How well do first-principles methods describe C6ON4 (P21/c)?

Volume
- calculated, HSE06+D3: 15.04 Å³/atom
- calculated, r2SCAN+rVV10: 13.94 Å³/atom
- calculated, r2SCAN+D4: 14.53 Å³/atom
- measured: 14.86 Å³/atom (100 K, diffraction)